Computed values

tetragonal KLaSn2O6 (P4/mmm, no. 123) by SevenNet-0 (machine-learned potential) => arithmetic mean of the Voigt and Reuss shear moduli 73.86 GPa, Young's modulus E in the Hill approximation 188.1 GPa, elastic tensor component C11 245.0 GPa, elastic tensor component C12 74.57 GPa, elastic tensor component C13 87.37 GPa, elastic tensor component C33 256.5 GPa
Mn2PI (P-6m2) by PET-OMat-S (machine-learned potential) (remark: not the ground state) => arithmetic mean of the Voigt and Reuss shear moduli 14.64 GPa, Young's modulus E in the Hill approximation 34.97 GPa, elastic tensor component C11 52.80 GPa, elastic tensor component C12 3.97 GPa, elastic tensor component C13 -6.08 GPa, elastic tensor component C33 84.39 GPa
trigonal In2AlAs3 (P3m1, no. 156) by PBE => arithmetic mean of the Voigt and Reuss shear moduli 28.70 GPa, Young's modulus E in the Hill approximation 72.99 GPa, elastic tensor component C11 96.46 GPa, elastic tensor component C12 34.69 GPa, elastic tensor component C13 28.07 GPa, elastic tensor component C33 105.0 GPa
W3NbGe2Si6 (C2/m) by SevenNet-l3i5 (machine-learned potential) => arithmetic mean of the Voigt and Reuss shear moduli 91.38 GPa, Young's modulus E in the Hill approximation 238.6 GPa, VRH Poisson's ratio 0.306, longitudinal sound speed in the polycrystalline material 5.962 km s⁻¹, polycrystalline shear wave velocity 3.154 km s⁻¹, Debye temperature ΘD from the average sound velocity 431.1 K
cubic MgZnIn4O8 (F-43m, no. 216) by SevenNet-0 (machine-learned potential) => arithmetic mean of the Voigt and Reuss shear moduli 48.46 GPa, Young's modulus E in the Hill approximation 129.4 GPa, elastic tensor component C11 180.3 GPa, elastic tensor component C12 106.1 GPa, elastic tensor component C44 57.96 GPa, VRH Poisson's ratio 0.335
tetragonal Li4WO4 (I4/m, no. 87) by PET-OMat-S (machine-learned potential) => arithmetic mean of the Voigt and Reuss shear moduli 32.91 GPa, Young's modulus E in the Hill approximation 86.47 GPa, elastic tensor component C11 120.2 GPa, elastic tensor component C12 62.81 GPa, elastic tensor component C13 59.41 GPa, elastic tensor component C33 98.03 GPa
bcc Ta by PET-OMat-S (machine-learned potential) => arithmetic mean of the Voigt and Reuss shear moduli 34.41 GPa, Young's modulus E in the Hill approximation 97.27 GPa, elastic tensor component C11 226.2 GPa, elastic tensor component C12 167.9 GPa, elastic tensor component C44 38.42 GPa [experiment: shear modulus 68.61 GPa (cubic, 298 K), Young's modulus 186.33 GPa (293 K), C11 261 GPa (bcc, single crystal, 300 K, adiabatic), C12 157 GPa (bcc, single crystal, 300 K, adiabatic), C44 82.5 GPa (single crystal)]
cubic NiB (Pm-3m, no. 221) by PET-OMat-S (machine-learned potential) => arithmetic mean of the Voigt and Reuss shear moduli 45.43 GPa, Young's modulus E in the Hill approximation 129.2 GPa, elastic tensor component C11 316.3 GPa, elastic tensor component C12 256.7 GPa, elastic tensor component C44 60.26 GPa, VRH Poisson's ratio 0.422
tetragonal LuPd2 (I4/mmm, no. 139) by PET-OMat-S (machine-learned potential) => arithmetic mean of the Voigt and Reuss shear moduli 24.71 GPa, Young's modulus E in the Hill approximation 68.96 GPa, elastic tensor component C11 118.4 GPa, elastic tensor component C12 107.2 GPa, elastic tensor component C13 93.86 GPa, elastic tensor component C33 168.0 GPa
orthorhombic TaNb (Cmmm, no. 65) by SevenNet-l3i5 (machine-learned potential) => arithmetic mean of the Voigt and Reuss shear moduli 13.97 GPa, Young's modulus E in the Hill approximation 40.89 GPa, VRH Poisson's ratio 0.463, longitudinal sound speed in the polycrystalline material 4.046 km s⁻¹, polycrystalline shear wave velocity 1.061 km s⁻¹, Debye temperature ΘD from the average sound velocity 136.8 K [experiment: Nb0.5Ta0.5 (alloy, Im-3m): Debye temperature 261 K]
tetragonal CoPdSi2 (P4/mmm, no. 123) by PET-OMat-S (machine-learned potential) => arithmetic mean of the Voigt and Reuss shear moduli 23.84 GPa, Young's modulus E in the Hill approximation 68.25 GPa, elastic tensor component C11 206.0 GPa, elastic tensor component C12 151.4 GPa, elastic tensor component C13 142.2 GPa, elastic tensor component C33 207.7 GPa
In2Al3PAs4 (Cm) by MACE-MPA-0 (machine-learned potential) => arithmetic mean of the Voigt and Reuss shear moduli 29.23 GPa, Young's modulus E in the Hill approximation 76.96 GPa, VRH Poisson's ratio 0.317, Vickers hardness (empirical model) 4.414 GPa, longitudinal sound speed in the polycrystalline material 5.057 km s⁻¹, polycrystalline shear wave velocity 2.620 km s⁻¹
hexagonal BAs (P-6m2, no. 187) by r2SCAN+rVV10 => arithmetic mean of the Voigt and Reuss shear moduli 40.25 GPa, Young's modulus E in the Hill approximation 99.42 GPa, elastic tensor component C11 356.4 GPa, elastic tensor component C12 100.5 GPa, elastic tensor component C13 -0.53 GPa [experiment: BAs (cubic, F-43m): Young's modulus 388 GPa (single crystal); BAs (zincblende, F-43m): shear modulus 128 GPa (single crystal, averaged)]
rhombohedral InGaAl2O6 (R3, no. 146) by PBE => arithmetic mean of the Voigt and Reuss shear moduli 93.70 GPa, Young's modulus E in the Hill approximation 242.2 GPa, elastic tensor component C11 357.7 GPa, elastic tensor component C12 156.1 GPa, elastic tensor component C13 104.7 GPa
wurtzite CdS (P63mc) by PBEsol => arithmetic mean of the Voigt and Reuss shear moduli 17.32 GPa, Young's modulus E in the Hill approximation 47.50 GPa, elastic tensor component C11 85.99 GPa, elastic tensor component C12 52.67 GPa, elastic tensor component C13 45.38 GPa [experiment: shear modulus 15 GPa (hexagonal, polycrystal, 293 K), Young's modulus 41 GPa (polycrystal, 298 K), C11 90.7 GPa, C12 58.1 GPa (hexagonal, single crystal, constant electric field), C13 46.2 GPa (hexagonal, single crystal)]
cubic antiperovskite Sr3PbO by PBEsol => arithmetic mean of the Voigt and Reuss shear moduli 37.82 GPa, Young's modulus E in the Hill approximation 89.56 GPa, elastic tensor component C11 92.90 GPa, elastic tensor component C12 24.45 GPa, elastic tensor component C44 40.42 GPa, VRH Poisson's ratio 0.184
orthorhombic Ta2Nb3C5 (Amm2, no. 38) by PET-OMAD-S (machine-learned potential) => arithmetic mean of the Voigt and Reuss shear moduli 117.1 GPa, Young's modulus E in the Hill approximation 305.9 GPa
monoclinic Bi2RuFeO6 (C2/m, no. 12) by MACE-MPA-0 (machine-learned potential) => arithmetic mean of the Voigt and Reuss shear moduli 36.64 GPa, Young's modulus E in the Hill approximation 98.57 GPa
orthorhombic CoPtNi2 (Pmmm, no. 47) by MACE-MPA-0 (machine-learned potential) => arithmetic mean of the Voigt and Reuss shear moduli 89.54 GPa, Young's modulus E in the Hill approximation 234.9 GPa, VRH Poisson's ratio 0.312, longitudinal sound speed in the polycrystalline material 5.112 km s⁻¹, polycrystalline shear wave velocity 2.674 km s⁻¹, Debye temperature ΘD from the average sound velocity 385.6 K
CuAu-ordered Ga2AsSb, in the unit cell of Al2AsSb by LDA (remark: doubtful) => arithmetic mean of the Voigt and Reuss shear moduli 35.67 GPa, Young's modulus E in the Hill approximation 89.25 GPa, elastic tensor component C11 111.4 GPa, elastic tensor component C12 26.40 GPa, elastic tensor component C13 41.58 GPa, elastic tensor component C33 96.33 GPa
trigonal CSi5 (P3m1, no. 156) by GFN1-xTB (tight binding) => arithmetic mean of the Voigt and Reuss shear moduli 44.06 GPa, Young's modulus E in the Hill approximation 114.0 GPa, elastic tensor component C11 136.8 GPa, elastic tensor component C12 69.92 GPa, elastic tensor component C13 51.48 GPa, elastic tensor component C33 215.4 GPa
WV3O8 (Cmmm) by SevenNet-l3i5 (machine-learned potential) => arithmetic mean of the Voigt and Reuss shear moduli 71.22 GPa, Young's modulus E in the Hill approximation 191.7 GPa
cubic K3Sb (Fm-3m, no. 225) by PBEsol => arithmetic mean of the Voigt and Reuss shear moduli 7.45 GPa, Young's modulus E in the Hill approximation 19.09 GPa, elastic tensor component C11 17.62 GPa, elastic tensor component C12 12.94 GPa, elastic tensor component C44 15.34 GPa
tetragonal Cs3BrI2 (I4/mmm, no. 139) by SevenNet-l3i5 (machine-learned potential) => arithmetic mean of the Voigt and Reuss shear moduli 2.50 GPa, Young's modulus E in the Hill approximation 6.77 GPa, elastic tensor component C11 10.98 GPa, elastic tensor component C12 9.34 GPa, elastic tensor component C13 2.26 GPa, elastic tensor component C33 18.83 GPa